Calculated properties

Within HSE06 hybrid DFT, calcium pyrotantalate (space group Fd-3m, no. 227) (under uniaxial strain of -3% in the [111] direction) is found to have a computed band gap Eg of 3.72 eV.
Within DFT (PBEsol), Ta2NbSi2 (space group P4/mbm, no. 127) (remark: without LO-TO splitting) is found to have a highest Γ-point phonon frequency of 472 cm⁻¹.
Within r2SCAN meta-GGA, Ca2Ag (space group I4/mcm, no. 140) is found to have a density of states within about 0.2 eV of the Fermi energy of 0.718 states/eV per atom, a directionally averaged bare plasma frequency of 4.649 eV, an ωp (basal plane) of 4.598 eV, an intraband plasma energy for polarisation parallel to the c axis of 4.750 eV, a mean ρ0 × λ over crystal directions of 13.96 10⁻¹⁶ Ω m² and a ρλ perpendicular to the c-axis of 14.00 10⁻¹⁶ Ω m².
Within r2SCAN meta-GGA, Bi2GeO5 (space group Cmc2_1, no. 36) ((100) biaxial strain, ε = +0.75%) is found to have a longest Ge–neighbour distance in the first coordination sphere of 1.797 angstrom and a lattice strain perpendicular to the (100) planes of -0.528 %.
As measured, Mo3Si (Pm-3n) has a volume of 14.64 Å³/atom (diffraction). Within r2SCAN meta-GGA, A15 Mo3Si (space group Pm-3n) is found to have a mean atomic volume of 14.6 Å^3/atom.
Within r2SCAN meta-GGA, BeHgZnSe3 (space group Imm2, no. 44) (same cell size and shape as BeHgZnS3) is found to have a lowest ω_opt(Γ) (< 0 if imaginary) of -26.83 cm⁻¹.
magnesium zirconate (space group R-3c, no. 167) was studied in HSE06 hybrid DFT, where its computed band gap Eg equals 5.74 eV.
SrHg3Ga (space group I4mm, no. 107) (under uniaxial strain of +1.5% in the [100] direction) was studied in DFT (PBEsol), where its lowest ω_opt(Γ) (< 0 if imaginary) equals 21.67 cm⁻¹.
Experimentally, SrCu2SiS4 (trigonal) has a band gap of 3.04 eV. SrCu2SiS4 (space group I-42m, no. 121) was studied in DFT (PBEsol), where its computed band gap Eg equals 1.32 eV.
MgHgS2 (space group C2/m) (on the lattice of MgHgSe2) was studied in HSE06 hybrid DFT, where its computed band gap Eg equals 2.48 eV.
Within r2SCAN meta-GGA, Cu2GeSSe2 (space group Cmc2_1, no. 36) (+2.4% equibiaxial strain in (010), other strain components zero) is found to have a lowest ω_opt(Γ) (< 0 if imaginary) of 55.97 cm⁻¹.
perovskite Ti3AlC was studied in rSCAN, where its density of states within about 0.4 eV of the Fermi energy equals 0.639 states/eV per atom.